- MgO in the rock-salt structure with Be occupying 4 of the 16 Mg sites in the cell, (111) epilayer with -2% biaxial strain, single SQS realization, P1 symmetry, pseudocubic lattice constants a ≤ b ≤ c: GGA-PBEsol (remark: not checked against measurements; for one orientation of the dopants) a-axis lattice constant 4.101 Å, unit cell parameter b 4.120 Å, c-axis lattice constant 4.199 Å, volume per formula unit 17.72 Å3, maximum deviation from 90° of the angles between lattice vectors 2.2 °
- layered hexagonal (held flat) Ga0.75Sc0.25N with Gd on 8.33% of the cation sites, stress-free, one quasi-random Ga32Sc12Gd4N48 cell: GGA-PBEsol (remark: not checked against measurements) a-axis lattice constant 3.480 Å, c-axis lattice parameter 4.614 Å
- hexagonal Ti₅Si₃: r²SCAN cell parameter a 7.4441 Å, c-axis lattice parameter 5.1117 Å; vs experiment: a = 7.47, c = 5.16 Å (D8_8, Mn5Si3 type)
- LaIrGe₃ (I4mm): r²SCAN cell parameter a 4.451 Å, c-axis lattice parameter 10.094 Å; vs experiment: a = 4.434 Å (single crystal, 300 K, single-crystal X-ray diffraction)